{"compound": "Y₄In₃Te₉ (yttrium indium telluride)", "space_group": "R3̄m", "method": "vdW-DF3-opt2", "volume [A^3/atom]": 32.7}
{"compound": "BaFe₂N₂ (barium iron nitride)", "space_group": "Cmmm", "method": "r2SCAN", "volume [A^3/atom]": 16.8}
{"compound": "CdGaAsS", "space_group": "Pmn21", "method": "r2SCAN", "volume [A^3/atom]": 23.9}
{"compound": "ScGaTi₂Sn₂Nb₂O₁₆", "space_group": "P2", "method": "r2SCAN", "volume [A^3/atom]": 11.1}
{"compound": "Ge₂NbN₄", "space_group": "P6₃/mmc", "method": "r2SCAN", "volume [A^3/atom]": 11.8}
{"compound": "CuBS2", "space_group": "Cc", "method": "r2SCAN", "volume [A^3/atom]": 16.8}
{"compound": "HgSe₂ (mercury selenide)", "space_group": "P3₁21", "method": "r2SCAN+rVV10", "volume [A^3/atom]": 26.3}
{"compound": "Sr7Ru3O13", "space_group": "Pbam", "method": "r2SCAN", "volume [A^3/atom]": 14.1}
{"compound": "CoSbTe", "space_group": "Pmn21", "method": "r2SCAN", "volume [A^3/atom]": 20.9}
{"compound": "Ir₂ZnSn₂ intermetallic", "space_group": "Pcca", "system": "spin-restricted", "method": "r2SCAN", "volume [A^3/atom]": 18.0}
{"compound": "CoAsS", "space_group": "Pmn21", "method": "r2SCAN+rVV10", "volume [A^3/atom]": 14.6, "measured": "CoAsS (Pca21): volume 14.49 Å³/atom (diffraction)"}
{"compound": "In₄S₅ (indium sulfide)", "space_group": "I4/m", "method": "r2SCAN", "volume [A^3/atom]": 22.4}
{"compound": "YbCu₂Al intermetallic", "space_group": "P6₃/mmc", "method": "r2SCAN", "volume [A^3/atom]": 17.7}
{"compound": "NaBi2NbO6", "space_group": "Pa-3", "method": "r2SCAN+U", "volume [A^3/atom]": 15.8}
{"compound": "Ti₃TaN₄ (titanium tantalum nitride)", "space_group": "I4/mmm", "method": "r2SCAN", "volume [A^3/atom]": 9.8}
{"compound": "LiNb3", "space_group": "Cmme", "method": "PBEsol", "volume [A^3/atom]": 17.7}
{"compound": "EuBe8As2P4", "space_group": "Immm", "method": "r2SCAN+rVV10", "volume [A^3/atom]": 14.6}
{"compound": "Ti₂MnCo₃Sb₃ (titanium manganese cobalt antimonide)", "space_group": "Imm2", "method": "r2SCAN", "volume [A^3/atom]": 16.8}
{"compound": "RbKMgSb (rubidium potassium magnesium antimonide)", "space_group": "P4/nmm", "method": "r2SCAN", "volume [A^3/atom]": 42.9}
{"compound": "YGaH₂ (yttrium gallium hydride)", "space_group": "Cmcm", "method": "r2SCAN+rVV10", "volume [A^3/atom]": 11.9}
{"compound": "NaGa₄N₄H", "space_group": "P3m1", "method": "HSE06", "volume [A^3/atom]": 11.6}
{"compound": "ordered InAs₀.₂₅P₀.₇₅", "space_group": "Pmn2₁", "method": "r2SCAN+rVV10", "volume [A^3/atom]": 26.1}
{"compound": "LiNiBeSi (lithium nickel beryllium silicide)", "space_group": "F4̄3m", "method": "r2SCAN+rVV10", "volume [A^3/atom]": 10.0}
{"compound": "HfNb₂C₃ (hafnium niobium carbide)", "space_group": "P4/nmm", "method": "r2SCAN", "volume [A^3/atom]": 11.6}